DFT results

RbFeGaF<sub>6</sub> (P312, No. 149), applied [0001]–[1-100] shear of +2.4% by PBEsol -> max. atomic spin moment m<sub>s</sub> 3.520 μ_B, stress in shear 0.288 GPa
Sr2CoN2O8 (C2/m), at 4 GPa by HLE16 -> max. atomic spin moment m<sub>s</sub> 2.522 μ_B
Ti<sub>3</sub>VO<sub>8</sub> (Immm, No. 71), (100) plane strained biaxially by +1.5% by MS-PBEl -> max. atomic spin moment m<sub>s</sub> 0.973 μ_B
KGdO<sub>2</sub> (R-3m, No. 166) by r²SCAN -> max. atomic spin moment m<sub>s</sub> 6.750 μ_B
Nd<sub>2</sub>InNO<sub>3</sub> (I4mm, No. 107) by PBEsol+SOC -> max. atomic spin moment m<sub>s</sub> 2.822 μ_B, maximum magnitude of the site-projected orbital moment 1.985 μ_B
BaIrPtO<sub>6</sub> (P312, No. 149) by mTASK -> max. atomic spin moment m<sub>s</sub> 1.442 μ_B
CaReF6 (R-3), -2.4% uniaxial strain along [0001] by B1WC -> max. atomic spin moment m<sub>s</sub> 2.597 μ_B, median of the optical transition energies 12.98 eV
CaFe<sub>6</sub>Ni<sub>3</sub>As<sub>5</sub> (P6<sub>3</sub>/mmc, No. 194) by PBE -> max. atomic spin moment m<sub>s</sub> 2.020 μ_B
CsKUBr<sub>6</sub> (F-43m, No. 216), +1.5% biaxial strain parallel to (111), zero out-of-plane strain by PBEsol -> max. atomic spin moment m<sub>s</sub> 2.084 μ_B, strain-induced change in total energy 1.142 meV/atom, average in-plane stress (tensile positive) 0.365 GPa
Hf<sub>2</sub>CoMg (F-43m, No. 216) by BEEF-vdW -> max. atomic spin moment m<sub>s</sub> 0.731 μ_B
MnCl<sub>3</sub> (R-3, No. 148) by HSE06 -> max. atomic spin moment m<sub>s</sub> 4.071 μ_B
NiF<sub>3</sub> (R-3, No. 148) by PBEsol -> max. atomic spin moment m<sub>s</sub> 1.234 μ_B
MnCr<sub>2</sub>SnO<sub>6</sub> (R3, No. 146) by SCAN0 -> max. atomic spin moment m<sub>s</sub> 4.584 μ_B
NaFeO6I (P312), at 5 GPa by M08-SO -> max. atomic spin moment m<sub>s</sub> 2.286 μ_B, median of the optical transition energies 12.24 eV
NiRhF<sub>6</sub> (P-3, No. 147) by PBEsol -> max. atomic spin moment m<sub>s</sub> 1.569 μ_B, energy relative to the R-3 ordering 19.43 meV/atom
FeNiF<sub>6</sub> (R-3, No. 148), under 8 GPa pressure by HSE06 (remark: doubtful: the cells may be in different spin or electronic states, so their differences needn't come from the stated change) -> max. atomic spin moment m<sub>s</sub> 4.291 μ_B
Mg<sub>2</sub>ZnCoF<sub>8</sub> (P-1, No. 2) by r²SCAN -> max. atomic spin moment m<sub>s</sub> 2.767 μ_B
KGdRu<sub>2</sub>O<sub>6</sub> (P4/mmm, No. 123) by PBEsol (remark: doubtful) -> max. atomic spin moment m<sub>s</sub> 6.764 μ_B
La<sub>2</sub>Mn<sub>2</sub>O<sub>5</sub> (Pbam, No. 55) by PBEsol -> max. atomic spin moment m<sub>s</sub> 2.935 μ_B
BaNiO2 (P3121) by r²SCAN -> max. atomic spin moment m<sub>s</sub> 1.585 μ_B
ReSnS<sub>2</sub>Se<sub>2</sub> (P-3m1, No. 164) by HSE06 -> max. atomic spin moment m<sub>s</sub> 2.374 μ_B
FePd<sub>4</sub> (I4/m, No. 87), moments aligned in the same direction by AM05 -> max. atomic spin moment m<sub>s</sub> 3.204 μ_B
LiLa<sub>2</sub>RuO<sub>6</sub> (C2/m, No. 12), (001) plane strained biaxially by -1.2% by r²SCAN -> max. atomic spin moment m<sub>s</sub> 2.016 μ_B, strain-induced change in total energy 2.890 meV/atom, average in-plane stress (tensile positive) -2.926 GPa [experiment: unstrained LiLa2RuO6 (P21/c): ordered moment 2.2 μB (powder, for Ru, neutron diffraction)]
double perovskite La<sub>2</sub>FeCoO<sub>6</sub> (R-3, No. 148) by PBEsol+SOC -> max. atomic spin moment m<sub>s</sub> 3.557 μ_B, maximum magnitude of the site-projected orbital moment 0.052 μ_B